Calculated properties

TiZnCd2 (#123) was studied in WC, where its V/N equals 17.5 Å^3/atom.
SnPb9Si2 (#115) was studied in PET-OMAD-S (machine-learned potential), where its V/N equals 36.6 Å^3/atom.
Within r²SCAN, B1 USb is found to have a V/N of 32.3 Å^3/atom. When USb (Fm-3m) is measured, the volume is 29.85 Å³/atom (diffraction).
Pb3Nb2TiO9 (P-3m1) was studied in r2SCAN+rVV10, where its V/N equals 12.9 Å^3/atom.